crystal & symmetry & case & functional & remark & result & expt. \\
\hline
orthorhombic ZrMoN$_{2}$ & Pnma, no. 62 & - & DFT-r2SCAN & - & V/N 11.0 Å³/atom & - \\
TiSb2O7 & P21212 & no spin & r²SCAN+rVV10 & - & calculated minimum direct band gap 1.49 eV & - \\
MnCo3Ga4 & P4/mmm & (110) surface & DFT-r2SCAN & - & specific surface energy 1.44 J m⁻² & - \\
trigonal PdCuC & P3m1, no. 156 & - & DFT-r2SCAN & - & V/N 11.4 Å³/atom & - \\
rhombohedral ScPt$_{2}$Ga$_{4}$ & R$\bar{3}$m, no. 166 & - & DFT-PBEsol & - & magnetic moment 0.00 Bohr magnetons per atom & - \\
orthorhombic NaFeO$_{2}$ (sodium ferrite) & Fdd2, no. 43 & - & DFT-HSE06 & - & ΔH$_{f}$ -1.71 eV per atom & NaFeO2 (orthorhombic, Pna21): formation enthalpy = -698.3 kJ/mol (298 K) \\
orthorhombic Ca$_{6}$Ti$_{5}$VN$_{12}$ & Pmm2, no. 25 & - & DFT-r2SCAN & - & elastic shear modulus 59 GPa; elastic modulus (E) 153 GPa & - \\
hexagonal Fe$_{2}$Ir$_{3}$B & P6$_{3}$/mmc, no. 194 & - & DFT-r2SCAN & - & elastic shear modulus 134 GPa; elastic modulus (E) 343 GPa & - \\
trigonal LiCaFeN$_{2}$ & P3m1, no. 156 & - & r²SCANh & - & magnetic moment 0.00 Bohr magnetons per atom & - \\
orthorhombic Sr$_{3}$Sc$_{2}$O$_{6}$ & Cmce, no. 64 & (100) facet & DFT-r2SCAN & - & specific surface energy 1.06 J m⁻² & - \\
rhombohedral Fe$_{4}$S$_{3}$ & R3c, no. 161 & compare: mixture & BEEF-vdW against the same mixture relaxed again & - & BEEF-vdW energy relative to the mixture of competing phases 100 meV atom⁻¹ & - \\
orthorhombic ScSnSbS$_{5}$ & Pnma, no. 62 & - & r²SCAN+rVV10 & - & V/N 24.3 Å³/atom & - \\
triclinic Nb$_{2}$OTe$_{2}$ & P$\bar{1}$, no. 2 & - & r²SCAN+rVV10 & - & ρ 6.70 g cm⁻³; E$_{compound}$ − E$_{competing}$ phases 84 meV atom⁻¹; atomisation energy per atom 5.44 eV per atom; total DOS at the Fermi energy 0.35 per eV per atom & - \\
monoclinic Li$_{3}$NbO$_{4}$ (lithium orthoniobate) & C2/m, no. 12 & - & DFT-r2SCAN & - & compression modulus 80 GPa & - \\
orthorhombic ZrFe$_{2}$Co$_{2}$Si$_{2}$ & Pnnm, no. 58 & - & DFT-r2SCAN & - & V/N 13.0 Å³/atom & - \\
rhombohedral Zr$_{3}$O & R$\bar{3}$m, no. 166 & (10$\bar{1}$0) facet & DFT-r2SCAN & - & specific surface energy 1.67 J m⁻² & - \\
monoclinic Sr$_{2}$Bi$_{3}$RuO$_{12}$ & C2, no. 5 & - & DFT-r2SCAN & - & site magnetic moment (max.) 1.46 μB; magnetic polarization J 0.00 T; E(lowest non-FM order) − E(FM) -51 meV per magnetic atom & - \\
triclinic ZrWMoO$_{7}$ & P$\bar{1}$, no. 2 & - & DFT-r2SCAN & - & magnetic moment 0.00 Bohr magnetons per atom & - \\
tetragonal CaCd$_{4}$O$_{5}$ & I4/m, no. 87 & - & DFT-HSE06 & - & calculated minimum direct band gap 2.59 eV & - \\
orthorhombic LaGa$_{2}$P$_{3}$ & Pmm2, no. 25 & NM calculation & r²SCAN+rVV10 & - & ρ 4.59 g cm⁻³; atomisation energy per atom 4.37 eV per atom; total DOS at the Fermi energy 0.024 per eV per atom & - \\
trigonal Mg$_{8}$VO$_{9}$ & P$\bar{3}$1m, no. 162 & - & DFT-r2SCAN & - & spin-spiral energy gain over the lowest collinear state 0.0 meV per magnetic atom; spin-spiral turn angle between the closest neighbors that turn, measured from collinear alignment 0.00 degrees; spin-spiral rotation angle per unit length 0 ° per nm & - \\
triclinic magnesium pyroborate & - & - & DFT-r2SCAN & - & V/N 9.4 Å³/atom & volume = 9.57 Å³/atom (diffraction) \\
monoclinic Cu(SO$_{2}$)$_{4}$(AsF$_{6}$)$_{2}$ & P2$_{1}$/c, no. 14 & - & r²SCAN+rVV10 & - & compression modulus 18 GPa & - \\
rhombohedral GeSb$_{2}$Po$_{2}$Te$_{2}$ & R$\bar{3}$m, no. 166 & - & r²SCAN+D4 & - & ΔH$_{f}$ -0.02 eV per atom & - \\
tetragonal Si$_{5}$C$_{2}$O$_{14}$ & P$\bar{4}$n2, no. 118 & (100) facet & DFT-r2SCAN & perhaps lowered by a distortion & specific surface energy 1.29 J m⁻² & - \\
CaTi2CN2 & P-3m1 & (01-12) surface & DFT-r2SCAN & - & work function 3.22 eV & - \\
hexagonal CsCr$_{2}$OsO$_{6}$ & P6$_{3}$22, no. 182 & transition: Néel & HSE06 fit to orders & - & T_N^MF (HSE06, energy mapping) 156 K; paramagnetic Curie temperature θ$_{p}$ by energy-mapping analysis with HSE06 -173 K; magnon band width W$_{mag}$ (HSE06 fit to spin configurations) 34 meV & - \\
Ca3Sn & Pnma & - & the RPA on formation and cohesion (on r²SCAN's orbitals) & from white Sn & formation energy from exact exchange plus RPA correlation (EXX+RPA) -0.48 eV per atom & - \\
trigonal Hf$_{2}$PNSe & P$\bar{3}$m1, no. 164 & - & r²SCAN+rVV10 & - & calculated energy band gap 0.00 eV & - \\
Ta2ReMn & Fm-3m & - & DFT-r2SCAN & - & ΔH$_{f}$ -0.29 eV per atom & - \\
monoclinic Li$_{4}$CoFeS$_{4}$ & Pm, no. 6 & - & DFT-r2SCAN & - & calculated minimum direct band gap 0.59 eV & - \\
Ti4CrMnInAl & Pmm2 & (100) surface & DFT-r2SCAN & - & specific surface energy 1.83 J m⁻² & - \\